[PBEsol on HSE06 bands + SOC] SnS (P3m1): hole mobility at 300 K (in the basal plane) = 28.88 cm²/(V s), hole mobility at 300 K (along c) = 117.2 cm²/(V s), hole mobility at 300 K (in the strained plane, on average) = 28.88 cm²/(V s), hole mobility at 300 K (normal to the strained plane) = 117.2 cm²/(V s); vs expt.: SnS (Pnma): hole mobility = 15 cm²/(V s) (single crystal, 5e+18 carriers per cm³, along c, 300 K), hole mobility = 90 cm²/(V s) (295 K); SnS (phase not stated): hole mobility = 90 cm²/(V s) (in the basal plane, 298 K, approximate)
[PBEsol on HSE06 bands + SOC] wurtzite gallium nitride: hole mobility at 300 K (in the basal plane) = 66.86 cm²/(V s), hole mobility at 300 K (along c) = 52.98 cm²/(V s), hole mobility at 300 K (along the stress) = 66.86 cm²/(V s), hole mobility at 300 K (across the stress, on average) = 59.92 cm²/(V s); vs expt.: hole mobility = 30 cm²/(V s) (wurtzite), hole mobility = 10 cm²/(V s) (hexagonal, 300 K)
[PBEsol on HSE06 bands + SOC] 3R-MoSSe: hole mobility at 300 K (in the basal plane) = 254.4 cm²/(V s), hole mobility at 300 K (along c) = 109.8 cm²/(V s), hole mobility at 300 K (in the strained plane, on average) = 254.4 cm²/(V s), hole mobility at 300 K (normal to the strained plane) = 109.8 cm²/(V s)
[PBEsol on HSE06 bands + SOC] ZrSSe (P3m1): hole mobility at 300 K (in the basal plane) = 90.86 cm²/(V s), hole mobility at 300 K (along c) = 28.82 cm²/(V s), hole mobility at 300 K (in the strained plane, on average) = 90.86 cm²/(V s), hole mobility at 300 K (normal to the strained plane) = 28.82 cm²/(V s)
[PBEsol on HSE06 bands + SOC] InScYN3 (I4mm, no. 107) (remark: doubtful): hole mobility at 300 K (in the basal plane) = 136.3 cm²/(V s), hole mobility at 300 K (along c) = 18.52 cm²/(V s), hole mobility at 300 K (in the strained plane, on average) = 136.3 cm²/(V s), hole mobility at 300 K (normal to the strained plane) = 18.52 cm²/(V s)
[PBEsol on HSE06 bands + SOC] GaAlBAs3 (P3m1): hole mobility at 300 K (in the basal plane) = 1011 cm²/(V s), hole mobility at 300 K (along c) = 291.1 cm²/(V s), hole mobility at 300 K (in the strained plane, on average) = 1011 cm²/(V s), hole mobility at 300 K (normal to the strained plane) = 291.1 cm²/(V s)
[PBEsol on HSE06 bands + SOC] HP3-silicon disulfide: hole mobility at 300 K (in the basal plane) = 23.29 cm²/(V s), hole mobility at 300 K (along c) = 22.89 cm²/(V s), hole mobility at 300 K (along the stress) = 23.29 cm²/(V s), hole mobility at 300 K (across the stress, on average) = 23.09 cm²/(V s)
[PBEsol on HSE06 bands + SOC] ordered MgSe0.5Te0.5 (P3m1, no. 156): hole mobility at 300 K (in the basal plane) = 50.14 cm²/(V s), hole mobility at 300 K (along c) = 3.131 cm²/(V s), hole mobility at 300 K (in the strained plane, on average) = 50.14 cm²/(V s), hole mobility at 300 K (normal to the strained plane) = 3.131 cm²/(V s)
[PBEsol on HSE06 bands + SOC] ZrHfN2O (I4mm, no. 107): hole mobility at 300 K (in the basal plane) = 110.3 cm²/(V s), hole mobility at 300 K (along c) = 0.549 cm²/(V s), hole mobility at 300 K (along the stress) = 110.3 cm²/(V s), hole mobility at 300 K (across the stress, on average) = 55.40 cm²/(V s)
[PBEsol on HSE06 bands + SOC] ordered AlAs0.5Sb0.5 (P-4m2, no. 115): hole mobility at 300 K (in the basal plane) = 618.5 cm²/(V s), hole mobility at 300 K (along c) = 388.7 cm²/(V s), hole mobility at 300 K (along the stress) = 618.5 cm²/(V s), hole mobility at 300 K (across the stress, on average) = 503.6 cm²/(V s)
[PBEsol on HSE06 bands + SOC] AlCdSbSe (R3m, no. 160): hole mobility at 300 K (in the basal plane) = 375.6 cm²/(V s), hole mobility at 300 K (along c) = 62.03 cm²/(V s), hole mobility at 300 K (in the strained plane, on average) = 375.6 cm²/(V s), hole mobility at 300 K (normal to the strained plane) = 62.03 cm²/(V s)
[PBEsol on HSE06 bands + SOC] GaScYN3 (P3m1, no. 156): hole mobility at 300 K (in the basal plane) = 60.19 cm²/(V s), hole mobility at 300 K (along c) = 298.5 cm²/(V s), hole mobility at 300 K (along the stress) = 60.19 cm²/(V s), hole mobility at 300 K (across the stress, on average) = 179.3 cm²/(V s)
[PBEsol on HSE06 bands + SOC] ZnTiN2 (zinc titanium nitride) (I-42d, no. 122): hole mobility at 300 K (in the basal plane) = 79.41 cm²/(V s), hole mobility at 300 K (along c) = 64.72 cm²/(V s), hole mobility at 300 K (in the strained plane, on average) = 79.41 cm²/(V s), hole mobility at 300 K (normal to the strained plane) = 64.72 cm²/(V s)
[PBEsol on HSE06 bands + SOC] rhombohedral aluminum carbide: hole mobility at 300 K (in the basal plane) = 29.68 cm²/(V s), hole mobility at 300 K (along c) = 11.56 cm²/(V s), hole mobility at 300 K (along the stress) = 29.68 cm²/(V s), hole mobility at 300 K (across the stress, on average) = 20.62 cm²/(V s)
[PBEsol on HSE06 bands + SOC] wurtzite indium phosphide (P63mc, no. 186): hole mobility at 300 K (in the basal plane) = 152.6 cm²/(V s), hole mobility at 300 K (along c) = 100.8 cm²/(V s), hole mobility at 300 K (in the strained plane, on average) = 126.7 cm²/(V s), hole mobility at 300 K (normal to the strained plane) = 152.6 cm²/(V s); vs expt.: InP (F-43m): hole mobility = 150 cm²/(V s) (low-field), hole mobility = 155 cm²/(V s); InP (phase not stated): hole mobility = 150 cm²/(V s) (high-purity, undoped)
[PBEsol on HSE06 bands + SOC] ZnAlAsS (R3m): hole mobility at 300 K (in the basal plane) = 183.9 cm²/(V s), hole mobility at 300 K (along c) = 33.00 cm²/(V s), hole mobility at 300 K (in the strained plane, on average) = 183.9 cm²/(V s), hole mobility at 300 K (normal to the strained plane) = 33.00 cm²/(V s)
[PBEsol on HSE06 bands + SOC] ordered Mg0.5Cd0.5S0.5Te0.5 (R3m, no. 160) (remark: doubtful): hole mobility at 300 K (in the basal plane) = 128.8 cm²/(V s), hole mobility at 300 K (along c) = 7.052 cm²/(V s), hole mobility at 300 K (in the strained plane, on average) = 128.8 cm²/(V s), hole mobility at 300 K (normal to the strained plane) = 7.052 cm²/(V s)
[PBEsol on HSE06 bands + SOC] Al2GaN3 (I-4m2, no. 119): hole mobility at 300 K (in the basal plane) = 53.67 cm²/(V s), hole mobility at 300 K (along c) = 40.22 cm²/(V s), hole mobility at 300 K (along the stress) = 40.22 cm²/(V s), hole mobility at 300 K (across the stress, on average) = 53.67 cm²/(V s)
[PBEsol on HSE06 bands + SOC] Ga3PAs2 (P3m1): hole mobility at 300 K (in the basal plane) = 696.8 cm²/(V s), hole mobility at 300 K (along c) = 202.8 cm²/(V s), hole mobility at 300 K (along the stress) = 202.8 cm²/(V s), hole mobility at 300 K (across the stress, on average) = 696.8 cm²/(V s)
[PBEsol on HSE06 bands + SOC] ordered In0.5Ga0.5BN2 (I-42m, no. 121): hole mobility at 300 K (in the basal plane) = 90.34 cm²/(V s), hole mobility at 300 K (along c) = 87.70 cm²/(V s), hole mobility at 300 K (along the stress) = 87.70 cm²/(V s), hole mobility at 300 K (across the stress, on average) = 90.34 cm²/(V s)
[PBEsol on HSE06 bands + SOC] ordered Zr0.5Ti0.5S2 (P-3m1, no. 164) (remark: doubtful): hole mobility at 300 K (in the basal plane) = 17.41 cm²/(V s), hole mobility at 300 K (in the strained plane, on average) = 17.41 cm²/(V s)
[PBEsol on HSE06 bands + SOC] MgGeN2 (magnesium germanium nitride) (I-42d, no. 122): hole mobility at 300 K (in the basal plane) = 43.74 cm²/(V s), hole mobility at 300 K (along c) = 79.63 cm²/(V s), hole mobility at 300 K (in the strained plane, on average) = 61.69 cm²/(V s), hole mobility at 300 K (normal to the strained plane) = 43.74 cm²/(V s)
[PBEsol on HSE06 bands + SOC] ordered Cd0.5Zn0.5Se (P-4m2, no. 115) (remark: doubtful): hole mobility at 300 K (in the basal plane) = 70.49 cm²/(V s), hole mobility at 300 K (along c) = 49.22 cm²/(V s), hole mobility at 300 K (in the strained plane, on average) = 70.49 cm²/(V s), hole mobility at 300 K (normal to the strained plane) = 49.22 cm²/(V s)
[PBEsol on HSE06 bands + SOC] AlAuS2 (R-3m, no. 166): hole mobility at 300 K (in the basal plane) = 47.80 cm²/(V s), hole mobility at 300 K (along c) = 52.32 cm²/(V s), hole mobility at 300 K (in the strained plane, on average) = 47.80 cm²/(V s), hole mobility at 300 K (normal to the strained plane) = 52.32 cm²/(V s)
[PBEsol on HSE06 bands + SOC] Al2BP3 (P3m1): hole mobility at 300 K (in the basal plane) = 252.4 cm²/(V s), hole mobility at 300 K (along c) = 61.80 cm²/(V s), hole mobility at 300 K (in the strained plane, on average) = 252.4 cm²/(V s), hole mobility at 300 K (normal to the strained plane) = 61.80 cm²/(V s)
[PBEsol on HSE06 bands + SOC] ordered MgS0.5Te0.5 (P3m1, no. 156): hole mobility at 300 K (in the basal plane) = 50.90 cm²/(V s), hole mobility at 300 K (in the strained plane, on average) = 50.90 cm²/(V s)
[PBEsol on HSE06 bands + SOC] ScInN2 (P-4m2): hole mobility at 300 K (in the basal plane) = 41.51 cm²/(V s), hole mobility at 300 K (along c) = 51.55 cm²/(V s), hole mobility at 300 K (along the stress) = 51.55 cm²/(V s), hole mobility at 300 K (across the stress, on average) = 41.51 cm²/(V s)
[PBEsol on HSE06 bands + SOC] wurtzite ZnTe (P63mc): hole mobility at 300 K (in the basal plane) = 179.9 cm²/(V s), hole mobility at 300 K (along c) = 90.93 cm²/(V s), hole mobility at 300 K (in the strained plane, on average) = 179.9 cm²/(V s), hole mobility at 300 K (normal to the strained plane) = 90.93 cm²/(V s); vs expt.: ZnTe (F-43m): hole mobility = 0.01 m²/(V s), or 100 cm²/(V s) (300 K, p-type), hole mobility = 100 cm²/(V s) (298 K)